r2SCAN run on Ni4MgNd (space group No. 216) finished: atomic volume = 14.4 Å³/atom
VASP (PBEsol) run on GaAs doped to 10^18.2 cm⁻³ with beryllium, grown at 550 °C in 10^−1 bar of hydrogen with the anion chemical potential a fraction 0.7 of the way from the anion-poor to the anion-rich limit, and subsequently annealed at 400 °C finished: common logarithm of the number of holes per cubic centimeter = 18.20, acceptor ionisation energy = 0.0202 eV, log₁₀(compensating charge density/cm⁻³) = 12.56, supersaturation (μ − μ_sat) = -0.843 eV
VASP (PBE) run on Al3GaAs4 with a thickness of 1.15 µm and a doping concentration of 1 × 10¹⁵ cm⁻³ finished: reverse breakdown voltage = 42.2 V, log₁₀ J_tun at breakdown = -19.3 A/cm², electron impact ionization threshold = 2.77 eV
Quantum ESPRESSO (PBE, equivalent core) run on −0.5% strained H-Si-Si(O)(O)-OCH3 dimer structure finished: O 1s binding energy shift = 0.69 eV, Si 2p binding energy shift of the left atom = 0.44 eV
Our DFT code (PBEsol) run on 45 nm P-doped Si layer (1×10²¹ cm⁻³) on a substrate doped with B (1×10¹⁸ cm⁻³) after annealing at 1250 °C for 0.0027 s with the interstitial concentration scaled by a factor of 0.48 finished: anneal-induced dopant drive-in = 5.36 nm, sheet resistance = 103 Ω/sq, junction slope = 0.618 nm/decade, surface concentration of electrically active dopant = 42.6 10¹⁹ cm⁻³
r2SCAN run on ZrSiTe (space group No. 139) finished: atomic volume = 23.7 Å³/atom; vs experiment: ZrSiTe (P4/nmm): volume 21.58 Å³/atom (diffraction)
r2SCAN+rVV10, averaged at 300 K run on TiCu2F6 (space group No. 162) finished: ⟨mh*⟩ = 14.93 m_e
r2SCAN+rVV10 run on Ruddlesden–Popper TiYNaO4 (space group No. 113) finished: total magnetic moment per atom = 0.00 Bohr magnetons per atom